First-principles data

| Crystal | Symmetry | System | Theory | Remark | Result | measured |
|---|---|---|---|---|---|---|
| Ge2SSeTe2 | P3m1 | - | vdW-DF-cx | without LO-TO splitting | highest optical phonon frequency at Γ 312 cm-1 | - |
| KInH2 | Cmcm | - | SG4 | doubtful | static dielectric constant κ 10.7 | - |
| SrLa2HfO6 | R3 | - | MACE-MPA-0 (machine-learned potential) | - | lowest optical-branch frequency at the BZ center (negative for an imaginary mode) 97.19 cm-1 | - |
| W3Rh | Fm-3m | - | DFT-r2SCAN | - | volume per atom 15.5 A^3/atom | - |
| tetragonal WO3 | P4/ncc | -1.5% uniaxial strain along [110] | DFT-PBEsol | - | E_strain 2.145 meV atom⁻¹; σ_uniaxial (tensile > 0) -3.516 GPa | - |
| 3R-MoS2 | R3m | +3.6% shear strain between [1-100] and [0001] | rVV10 | - | lowest optical-branch frequency at the BZ center (negative for an imaginary mode) 268.0 cm-1 | - |
| Sr2Ca2Mg2SbAsP2 | Cm | - | SOGGA | - | volume per atom 25.8 A^3/atom | - |
| C11b Cr2Al | I4/mmm | - | PET-OMat-S (machine-learned potential) | without LO-TO splitting | highest optical phonon frequency at Γ 368 cm-1 | - |
| Ga4AlP4Sb | Imm2 | -3% biaxial strain in the (001) plane | GFN1-xTB (tight binding) | - | lowest optical-branch frequency at the BZ center (negative for an imaginary mode) 24.69 cm-1 | - |
| zinc-blende BeSe | F-43m | +0.5% biaxial strain in the (001) plane | DFT (LDA) | - | average high-frequency dielectric constant 6.108; zero-frequency electronic refractive index (directional average) 2.471; refractive index difference n_e − n_o -0.008 | unstrained BeSe (F-43m): electronic permittivity 6.1 |
| BaPb3S4 | Cmmm | +0.8% uniaxial strain along [010] | DFT-HSE06 | - | computed E_g (direct) 1.395 eV | - |
| TaWGeSi3 | P4mm | -0.8% biaxial strain in the (100) plane | r2SCAN+SOC | - | near-Fermi-level density of states (DOS, window half-width ≈ 0.2 eV) 0.208 states/eV per atom | - |
| CaCu2SiO4 | I-42m | - | DFT-HSE06 | doubtful: it relaxed to a cell whose proportions differ from the given one's by over 8% | elastic stiffness coefficient c13 96.01 GPa; elastic stiffness coefficient c33 88.49 GPa; elastic stiffness coefficient c44 48.46 GPa; Poisson's ratio (Voigt–Reuss–Hill average) 0.365; longitudinal sound speed in the polycrystalline material 5.665 km/s; polycrystalline transverse sound velocity 2.609 km/s | - |
| SbInTe2 | R-3m | - | DFT-r2SCAN | - | volume per atom 32.1 A^3/atom | - |
| NaAuBaTeSe | P2 | -1.6% uniaxial strain along [010] | DFT-HSE06 | - | computed E_g (direct) 3.089 eV | - |
| LaPtI | P-3m1 | - | rev-vdW-DF2 | - | enthalpy of formation -1.45 eV per atom | - |